First-principles data

[r²SCAN] trigonal Mg3Bi2: calculated band gap = 0.26 eV [measured: Mg3Bi2 (amorphous): optical gap 0.42 eV (film, annealed at 200 K, 40.4 at.% Bi, optical absorption)]
[r2SCANh] Cs2NaBiCl6 in Fm-3m: calculated lowest direct bandgap = 4.95 eV
[PBE+D3] Na2MnGe2Se6 in I4/mcm (remark: D3 may have made this false): volume per atom = 24.9 Å³/atom [measured: volume 26.19 Å³/atom (153 K, diffraction)]
[r2SCANh] orthorhombic perovskite SmScO3: total (electronic + ionic) dielectric constant = 22.8 [measured: static permittivity 24 (capacitance at room temperature)]
[B3LYP] NaTl-type LiAl: unit-cell edge length a = 6.366 Å [measured: a = 6.37 Å (δ, cubic)]
[optB88-vdW] La2MgTiO6 in P21/c: unit-cell edge length a = 5.571 Å, lattice parameter b = 5.612 Å, unit-cell parameter c = 9.649 Å, β = 125.18 ° [measured: a = 5.564 Å (powder XRD, on the paper's own axes)]
[SCAN] Al1 Au2 Hf1 in Fm-3m: unit-cell edge length a = 6.509 Å [measured: a = 6.55 Å (Cu2AlMn type, from two-phase alloy of this nominal composition, X-ray powder diffraction)]
[GGA-PBEsol] Nb4AlC3 in P63/mmc: rigidity modulus μ of the isotropic aggregate = 156 GPa, orientation-averaged Young's modulus = 381 GPa, isotropic Poisson ratio ν = 0.224, C11 = 450 GPa, C12 = 132 GPa, C13 = 138 GPa [measured: shear modulus 127 GPa, Young's modulus 306 GPa (413 MAX phase), Poisson's ratio 0.2 (413 MAX phase)]
[HSE] Al14 Ca12 O33 in I-4 (remark: the highest of several in any direction): ω_LO(Γ) = 935 cm-1
[SCAN] orthorhombic CaZrO3 in Pnma: volume per atom = 12.8 Å³/atom [measured: volume 12.87 Å³/atom (diffraction)]
[RPBE] wolframite-type MnMoO4 in P2/c (remark: in its own antiferromagnetic order): magnetization M = 0.00 μB/atom
[r2SCAN+D4] Bi2Mo2O9 in P21/c: unit-cell edge length a = 11.850 Å, lattice parameter b = 10.831 Å, unit-cell parameter c = 16.798 Å, β = 134.50 °
[r²SCAN] In4 Te3 in Pnnm: unit-cell edge length a = 12.968 Å, lattice parameter b = 16.069 Å, unit-cell parameter c = 4.460 Å [measured: a = 12.749 Å (single crystal, single-crystal X-ray diffraction, on the paper's own axes)]
[optB86b-vdW] CoPt3 in Pm-3m: spin moment of cobalt = 1.98 μ_B, spin moment of platinum = 0.32 μ_B [measured: ordered moment 1.64 μB (L1_2 ordered, for Co, bulk, chemically ordered, polarized neutron scattering), ordered moment 0.26 μB (for Pt, polarized neutron diffraction)]
[r²SCAN] Ba1 O1 S1 Zn1 in Cmcm: unit-cell edge length a = 3.966 Å, lattice parameter b = 12.953 Å, unit-cell parameter c = 6.147 Å [measured: a = 3.962, b = 12.854, c = 6.117 Å (240 K, diffraction, on the paper's own axes)]
[G0W0 and the Bethe-Salpeter equation, for the lowest exciton, which may be dark or indirect] Mo1 O7 Te1 Zn2 in P2_1, on the r2SCAN structure: calculated optical gap E_opt = 4.54 eV
[MACE-MPA-0 (a learned potential that was trained on PBE), at its own relaxed structure and not DFT's] B31 NiSi: volume per atom = 12.1 Å³/atom [measured: volume 12.10 Å³/atom (diffraction)]
[vdW-DF-cx] I1 K1 in Fm-3m: C33 = 29.8 GPa, C44 = 3.4 GPa, C66 = 3.4 GPa [measured: C44 3.7 GPa (cubic, single crystal, 298 K)]
[revPBE] H4 Mg10 O18 Si3 in Pnn2: C33 = 245 GPa, C44 = 74.0 GPa, C66 = 72.9 GPa
[LDA] Ce6Si4S17 in P-1: spin moment of cerium = 0.97 μ_B
[GGA-PBE] Pb2 Pd1 in I4/mcm: unit-cell edge length a = 7.028 Å, unit-cell parameter c = 5.920 Å [measured: a = 6.849, c = 5.833 Å (CuAl2 type, X-ray diffraction)]
[MS2] cubic TiC: heat of formation = -0.91 eV/atom [measured: formation enthalpy -185 kJ/mol (NaCl type, 298 K)]
[HSE] Nb2 O6 Sn1 in C2/c: heat of formation = -2.43 eV/atom
[r2SCAN+rVV10] Ni3P in I-4: C33 = 310 GPa, C44 = 71.1 GPa, C66 = 84.4 GPa